According to GGA-PBEsol, AlGaBaSe4 (#125) (+1.5% (001) biaxial strain) has a mean atomic volume of 28.9 Å³ per atom.

At the r²SCAN level, Al5InAs3P3 (#156) shows a mean atomic volume of 22.5 Å³ per atom.

According to PET-OMat-S (machine-learned potential), AgPd2Hf (#139) has a mean atomic volume of 16.8 Å³ per atom.

At the HSE level, SrCu2SiTe4 (I222) shows a mean atomic volume of 29.7 Å³ per atom.

At the PBEsol+D3 level, hcp Pb (P63/mmc) shows a mean atomic volume of 28.9 Å³ per atom. As measured, it has a volume of 29.31 Å³/atom (diffraction).

At the HSE06+D3 level, HfS2Br2 (#2) shows a mean atomic volume of 26.6 Å³ per atom.

At the vdW-DF2 level, SrBrCl (#129) (superlattice, 1/1 stacking) shows a mean atomic volume of 32.8 Å³ per atom.

At the HSE03 level, Ti2CaN3 (#71) shows a mean atomic volume of 11.7 Å³ per atom.

According to HSE, Zr2N (#141) has a mean atomic volume of 16.2 Å³ per atom.

According to GFN1-xTB (tight binding), Ga6InP7 (#160) (at a pressure of 6 GPa) has a mean atomic volume of 21.2 Å³ per atom.

According to optB88-vdW, Ru2NiAl3 (P-3m1) (at 7.5 GPa) has a mean atomic volume of 12.6 Å³ per atom.

According to r2SCAN+D3(BJ), CuSiO3 (Pmma) (remark: not the ground state) has a mean atomic volume of 11.2 Å³ per atom. Measurements on CuSiO3 (R-3) find a volume of 15.50 Å³/atom (diffraction).

At the r²SCAN level, ScAcTeO6 (#149) (under uniaxial strain of -2% in the [0001] direction) shows a mean atomic volume of 14.6 Å³ per atom.

According to rVV10, SnGeSeTe (#11) has a mean atomic volume of 29.9 Å³ per atom.

According to PET-OMAD-S (machine-learned potential), Mg2Pb3S5 (#166) has a mean atomic volume of 22.3 Å³ per atom.

According to TM, gray tin (Sn) (+2.4% (001) biaxial strain) has a mean atomic volume of 35.2 Å³ per atom. Experiment gives unstrained Sn (Fd-3m) a volume of 34.19 Å³/atom (diffraction).

At the MACE-MPA-0 (machine-learned potential) level, TlMgO6Br (#149) shows a mean atomic volume of 12.2 Å³ per atom.

At the GGA-PBEsol level, Pd2Fe2Cr (#139) (at a pressure of 4.5 GPa) (remark: doubtful) shows a mean atomic volume of 12.2 Å³ per atom.

According to CHGNet 0.3.0 (machine-learned potential), MgCdS2 (R3m) (-0.75% biaxial strain in the (0001) plane) has a mean atomic volume of 24.6 Å³ per atom.

At the GGA-PBEsol level, Ge5Si2C (P3m1) (+0.75% uniaxial strain along [11-20]) shows a mean atomic volume of 19.3 Å³ per atom.

At the HSE level, MgPt2La2 (#12) shows a mean atomic volume of 23.9 Å³ per atom.

According to HSE, VZnAgSO3 (#1) has a mean atomic volume of 17.7 Å³ per atom.

According to LDA, CuPt2Ni (#47) has a mean atomic volume of 12.8 Å³ per atom.

According to LDA, MgLa2Al7 (P-4m2) has a mean atomic volume of 20.9 Å³ per atom.